compound, symmetry, system, method, remark, result, experiment
LaW₂SiGeC, P4mm, using the LaCr₂SiGeC cell parameters, r²SCAN, -, mean distance to the nearest neighbour 2.271 Å; mean distance from the W site to its 2 nearest neighbours 2.034 Å, -
Ag₂HgGeS₂Se₂, Fmm2, -, evGW0@r²SCAN, -, calculated smallest direct gap 0.659 eV, -
Rh₅NiCu₄, P3m1, -, SevenNet-0 (machine-learned potential), -, lowest optical phonon at the zone centre (negative if imaginary) 31.65 cm⁻¹, -
ordered Si₀.₅Sn₀.₅, P-3m1, -, DFT-LDA, -, volume 26 Å³ per atom, -
Sc₂NiAg, P4/mmm, -, RPA@PBEsol, doubtful: it includes the strain energy of another functional's geometry, formation energy -0.4 eV per atom, -
Cs5AuAsP, R-3m, R-3m order with 100% unlike pairs, r²SCAN, -, hole mass (harmonic mean over directions) 0.768 m_e; energy relative to the R3m order -0.010 meV/atom, -
C₁₆H₂₈N₂S₂Zn, C2, -, DFT-LDA, -, electron effective mass 2.41 electron masses, -
PbHg₃SSe₃, P3m1, -, HSE, -, calculated band gap 0.7 eV, -
AgAlS₂, P3m1, -, r²SCAN, -, volume 18 Å³ per atom, volume = 18.14 Å³/atom (diffraction)
IrMgIn₃, Pm-3m, -, PET-OMat-S (machine-learned potential), -, bulk modulus 57 GPa, -
BiNbO₄, I4₁/a, -, optB88-vdW, -, volume 14 Å³ per atom, BiNbO4 (P-1): volume = 13.55 Å³/atom (diffraction)
PdIn3Bi3, I4mm, -, DFT-LDA, -, calculated band gap 0.0 eV, -
CsCrS₂O₈, P-3, -, PBEsol+U, doubtful, electron effective mass 6.63 electron masses, -
ZrNH, P42/mmc, -, HSE, -, calculated band gap 0.0 eV, -
Cd₃Zn₄SSe₆, Cm, -, Stillinger-Weber (force field), -, shear modulus (Hill average) 31.80 GPa; Young's modulus (Hill average) 81.89 GPa; Poisson's ratio (Hill average) 0.288; longitudinal speed of sound in a polycrystal 4.452 km/s; transverse speed of sound in a polycrystal 2.431 km/s; elastic Debye temperature 278.5 K, -
Hf3Si3N8, R3, -, AM05, doubtful: it includes the strain energy of another functional's geometry, formation energy -1.2 eV per atom, -
Nb2Rh, Fmmm, -, r²SCAN, -, bulk modulus 208 GPa, -
GaAl₂Sb₃, P3m1, -, optPBE-vdW, -, calculated band gap 0.3 eV, -
CrPd₁₂, Im-3, -, PET-OMat-S (machine-learned potential), not the ground state, bulk modulus 166 GPa, -
Fe₆CoPt₂Mn, P4mm, -, SevenNet-0 (machine-learned potential), -, lowest optical phonon at the zone centre (negative if imaginary) 55.33 cm⁻¹, -
MgSc₂S₄ thiospinel, -, uniaxial strain ∥ [001]: +1.5%, PET-MAD-S 1.6 (machine-learned potential), -, volume 22 Å³ per atom, unstrained MgSc2S4 (Fd-3m): volume = 21.43 Å³/atom (diffraction)
C6H2F4O2, P21/c, +2% biaxial strain in the (010) plane, r²SCAN+D3(BJ), -, "energy relative to the unstrained cell 0.852 meV/atom; mean in-plane stress, positive in tension 0.634 GPa", -
CoGe₂, P4₂/mnm, +2% biaxial strain parallel to (001), HSEsol+SOC, -, volume 16 Å³ per atom, -
CsAuBr₂I, I4/mmm, -, GAM, -, volume 42 Å³ per atom, -